compound; space group; measured; method; result
cubic BeZn3Te4; P-43m, no. 215; -; DFT (r2SCAN); high-frequency relative permittivity 7.58
cubic beryllium telluride; F-43m, no. 216; electronic permittivity 6.9; DFT (r2SCAN); "high-frequency relative permittivity 6.88; lowest optical phonon frequency at Γ 455 1/cm; highest Γ-point phonon frequency including LO–TO splitting 496 1/cm; polar coupling factor 1/ε(∞) − 1/ε(0) 0.0231"
cubic potassium hexafluorotantalate; Fm-3m, no. 225; -; DFT (PBEsol); "high-frequency relative permittivity 1.73; lowest optical phonon frequency at Γ 21 1/cm; highest Γ-point phonon frequency including LO–TO splitting 683 1/cm"